DFT results

1. 2H-WSe<sub>2</sub>, -2.4% biaxial strain in the (0001) plane: PET-OMAD-S+D3(BJ) (machine-learned potential) volume 18.2 Å^3/atom [experiment: unstrained WSe2 (P63/mmc): volume = 20.26 Å³/atom (diffraction)]
2. Cs<sub>2</sub>SnI<sub>6</sub> in Fm-3m, No. 225: HSEsol computed VBM–CBM gap 0.65 eV
3. ZrNiSi<sub>2</sub> in Pmn2<sub>1</sub>, No. 31, +1.5% biaxial strain in the (100) plane: WC density of states within about 0.2 eV of the Fermi energy 0.294 states/eV per atom
4. tetragonal BaO<sub>2</sub> in I4/mmm, No. 139, +1.6% biaxial strain in the (100) plane: PBE0@PBE computed VBM–CBM gap 4.67 eV